{"formula": "PtAg3", "sg": "Pm-3m", "xc": "PBEsol", "volume [Å³ per atom]": 16.1}
{"formula": "cubic perovskite BaNbO3", "xc": "HSE06", "calculated bandgap [eV]": 0.00}
{"formula": "SnBiTe3", "sg": "P2_1/m", "xc": "rSCAN", "remark": "doubtful: it includes the strain energy of another functional's geometry", "ΔH_f [eV per atom]": -0.22}
{"formula": "MnCuCo4Sn2", "sg": "P4/mmm", "case": "2 + 2 superlattice", "xc": "PBEsol", "ΔH_f [eV per atom]": 0.04}
{"formula": "TiNbIr2SiGe", "sg": "P3m1", "case": "1/1 superlattice", "xc": "r2SCAN", "volume [Å³ per atom]": 14.9}
{"formula": "IrIn2Sn2", "sg": "Aea2", "case": "1/1 superlattice", "xc": "HSE06", "calculated bandgap [eV]": 0.00}
{"formula": "K2RuI6", "sg": "Fm-3m", "xc": "PBEsol", "magnetic moment per atom [Bohr magnetons per atom]": 0.22}
{"formula": "Au2In2Sb", "sg": "P-3m1", "xc": "PET-MAD-S 1.6 (machine-learned potential)", "VRH shear modulus G [GPa]": 10.99, "VRH-averaged elastic modulus E [GPa]": 31.26, "C11 [GPa]": 82.41, "C12 [GPa]": 64.05, "C13 [GPa]": 58.12, "C33 [GPa]": 81.76}
{"formula": "MgCu2-type ZrV2", "xc": "PBEsol", "compression modulus [GPa]": 151, "experiment": "bulk modulus 135.1 GPa (resonant ultrasound spectroscopy)"}
{"formula": "CeAuSbBi", "sg": "Pmm2", "xc": "PBEsol", "volume [Å³ per atom]": 24.8}
{"formula": "ZrPdPtSiGe", "sg": "C222", "case": "1/1 superlattice", "xc": "BEEF-vdW", "ΔH_f [eV per atom]": -0.62}
{"formula": "Sc2Ag2Cu2InGa", "sg": "P-4m2", "case": "1/1 superlattice", "xc": "WC", "near-Fermi-level density of states (DOS, window half-width ≈ 0.4 eV) [states/eV per atom]": 0.382}
{"formula": "Ag4Si2TeSSe4", "sg": "Pmc2_1", "case": "2/2 superlattice", "xc": "B3PW91", "calculated bandgap [eV]": 1.69}
{"formula": "BaNiS3", "sg": "P6_3/mmc", "xc": "HSE06", "ΔH_f [eV per atom]": -1.04}
{"formula": "KNN", "sg": "P4mm", "case": "2/2 superlattice", "xc": "HSE06", "volume [Å³ per atom]": 12.6}
{"formula": "ZrMnCoPb", "sg": "F-43m", "xc": "PET-OMat-S (machine-learned potential)", "remark": "not the ground state", "ΔH_f [eV per atom]": 0.11}